Calculated properties

Task: estimate the SevenNet-l3i5 (machine-learned potential) result for wurtzite CuI (P63mc).
Answer: V/N 27.9 Å^3/atom
As measured, CuI (P63mc) has a volume of 28.51 Å³/atom (diffraction).

Task: estimate the DFT-r2SCAN result for AuTe2I (#51) (+2.4% biaxial strain in the (001) plane).
Answer: longest center-to-vertex distance in the I coordination polyhedron 4.192 angstrom and strain along the (001) plane normal -2.167 %